DFT results

| formula | space group | case | measured | functional | remark | result |
|---|---|---|---|---|---|---|
| LaTl5S4 | C2/m | (100) surface, 16.6 Å film | - | r²SCAN | - | average distance from each atom to its closest neighbor 2.918 Å; film thickness measured between the outermost atomic centers 15.46 Å; minimum distance between any two atoms 2.818 Å |
| TaV2Mn3(101) slab | P4/mmm, no. 123 | 8.3 Å film | - | r²SCAN | - | work function 4.04 eV |
| Mg2Pb5Se7 | P-1, no. 2 | V_Se (q = 0) (site 1 of 4), 28-atom cell, from the pure elements | - | optB88-vdW | doubtful: it includes the strain energy of another functional's geometry | defect formation energy 2.57 eV |
| MnPd3 | P6_3/mmc, no. 194 | V_Mn (q = 0), 24-atom cell | - | r²SCAN | - | average outward relaxation of the first-neighbor shell around the defect -0.017 Å; largest atomic shift in the host crystal 0.027 Å |
| YAl3O6 | C2/c | - | - | r²SCAN+D3(BJ)-ATM | - | volume per atom 10.6 Å3/atom |
| Sr2Ni3 | - | slab model of the (110) surface, about 9 Å thick, with La for the outermost Sr | - | r²SCAN | - | work function 2.98 eV |
| RbScGeCl6(11-20) slab | P312, no. 149 | 13.3 Å film | - | HSE06 | - | calculated lowest direct band-gap energy E_dir 4.453 eV |
| MgPdAu6 | I4/mmm, no. 139 | - | - | EAM (force field) | - | volume per atom 17.0 Å3/atom |
| Mg4Pt2Ag(10-11) slab | R-3m, no. 166 | 11.5 Å film | - | r²SCAN | - | surface formation energy 1.27 J/m2 |
| wolframite-type scandium niobate | P2/c, no. 13 | Y_Sc, 1 in 4 | undoped ScNbO4 (monoclinic wolframite-type, P2/c): band gap = 4.8 eV (powder, UV-vis diffuse reflectance) | DD-RSH-CAM | - | calculated largest spacing between adjacent energy levels near the Fermi level 6.283 eV; calculated energy of the lowest unoccupied state relative to the highest occupied state 6.283 eV |
| Ta2Ni3 | P4/nmm, no. 129 | - | - | PBEsol | - | lowest optical phonon frequency at Γ (imaginary shown as negative) 60.72 cm^-1 |
| CdZn4Se4Te | Imm2, no. 44 | - | - | HSEsol | - | calculated band gap 1.43 eV |
| K2MgCoH6 | P-3m1 | (11-20) surface, 8.6 Å film | - | r²SCAN | - | film thickness measured between the outermost atomic centers 7.769 Å; minimum distance between any two atoms 1.550 Å |
| AgAu3Sn | C2/c, no. 15 | V_Ag (q = 0), 30-atom cell, from the pure elements | - | LDA | doubtful: it includes the strain energy of another functional's geometry | defect formation energy 0.95 eV |
| Ba4LaO5(100) slab | I4, no. 79 | 8.5 Å film | - | WC | doubtful: it includes the strain energy of another functional's geometry | surface formation energy 0.90 J/m2 |
| WMoC | P-3m1, no. 164 | - | - | LDA | - | DOS within ~0.2 eV of EF 0.490 states/eV per atom |
| KHO(010) slab | P2_1/c, no. 14 | 5.9 Å film | - | r²SCAN+rVV10 | - | ionization potential (IP) 3.99 eV |
| ScHf5C6 | - | slab model of the (010) surface, about 10 Å thick ({110} on the underlying cubic axes) | - | PBEsol | - | work function 3.75 eV |
| HfZrCS | P-6m2, no. 187 | - | - | MS-PBEl | - | DOS within ~0.4 eV of EF 0.211 states/eV per atom |
| Ni2AgAl3(11-20) slab | P3m1, no. 156 | 8.3 Å film | - | LDA | doubtful: it includes the strain energy of another functional's geometry | surface formation energy 1.60 J/m2 |
| HfPt4S2Se8 | - | Sb_Se (site 6 of 8) in a sheet, 1 in 16 | - | HSE06 | doubtful: the cells may differ in a second way, such as a distortion that only some of them made, so their differences needn't come from the stated change | calculated largest spacing between adjacent energy levels near the Fermi level 1.435 eV |
| Sc8AgGa2 | C2/m, no. 12 | V_Sc (q = 0) (13-fold site), 33-atom cell, from the pure elements | - | r²SCAN | doubtful: a label or description may not fit the structure that was computed | defect formation energy 0.95 eV |
| Ni5Ge | - | slab model of the (100) surface, about 11 Å thick | - | r²SCAN | doubtful | work function 4.37 eV |
| BaYMn4P4 | P4/mmm, no. 123 | - | - | PBEsol+DMFT | - | largest local d moment surviving at long times in the paramagnet 1.920 μB; largest equal-time local magnetic moment of any d shell 2.593 μB |